Simulation summary

| Compound | Symmetry | Case | experimental value | Functional | Remark | Result |
|---|---|---|---|---|---|---|
| Al12Ni2Rh6RuIr3 | Fmm2 | - | - | PBE | - | formation energy per atom -0.94 eV/atom |
| W | Im-3m | (311) surface, 5.8 Å film | W (bcc, Im-3m): mean surface energy 2.8 J/m² | PBE | - | γ_surf 3.74 J/m² |
| monoclinic NbAlO4 | - | (100) facet, t_film = 5.8 Å | - | PBE | - | ionization potential 7.48 eV |
| C14 Laves phase Li2Ca | - | (10-10) facet, t_film = 5.3 Å | - | PBEsol | - | γ_surf 0.54 J/m² |
| M'-type TaYO4 | - | W(Ta) defect, on 1 of 4 sublattice sites | - | PBE | - | total spin moment per cell 1 Bohr magnetons; maximum site-projected spin moment 0.891 Bohr magnetons |
| CaMgSi | Pnma | (010) surface, 8.8 Å film | - | r²SCAN | - | ionization potential 3.37 eV |
| Sn2S3Se | Cm | free-standing 2D crystal, 1-layer | - | r2SCAN+rVV10 | - | cleaving energy 0.26 J/m² |
| Ti8C5 | R-3m | O substituting for C (site 2 of 3), 1 in 20 | - | PBEsol | - | unit-cell parameter a 6.064 Å; c-axis lattice parameter 14.73 Å; average distance from the dopant site to its 6 nearest neighbors 2.161 Å; ΔV_atom/V_atom -0.314 % |
| FeSbO4 | Cmmm | neutral V(O) defect (next to 2 Fe and 1 Sb), periodic cell with 24 atoms | - | PBEsol | - | maximum site-projected spin moment 3.672 Bohr magnetons |
| t-ZrO2 | - | - | band gap 5.8 eV (tetragonal) | PBEsol | doubtful | calculated energy gap 4.01 eV |
| rutile VO2 | P42/mnm | (100) surface, 9.1 Å film | - | revPBE | doubtful: it includes the strain energy of another functional's geometry | γ_surf 0.42 J/m² |
| alpha-Si3N4 | - | S(N) defect (site 1 of 4), on 1 of 16 sublattice sites | undoped Si3N4 (P31c): optical gap 5.6 eV (powder, diffuse reflectance edge) | PBEsol | doubtful: the moment doesn't fit the electron count, so bands are partly filled on this k-mesh | calculated largest eigenvalue gap in the neighborhood of the Fermi level 3.368 eV; calculated E_gap (HOMO-LUMO) 0.000 eV |
| Co2MoNb3 | Fmm2 | (110) facet, t_film = 4.2 Å | - | PET-OMat-S (machine-learned potential) | - | γ_surf 2.41 J/m² |
| PbSe | Cmcm | free-standing 2D crystal, N = 2 layers | PbSe (Fm-3m): electron affinity 4.2 eV | rev-vdW-DF2 | - | electron affinity 3.56 eV |
| InGa2Al3P6 | P31m | - | - | MACE-MPA-0 (machine-learned potential) | - | compression modulus 86 GPa |
| CuAu-ordered GaInSb2 | P-4m2 | neutral V(Sb) defect, periodic cell with 32 atoms | - | PBE | - | average outward breathing displacement of the defect's nearest neighbours -0.085 Å; largest displacement magnitude among host-lattice atoms 0.709 Å |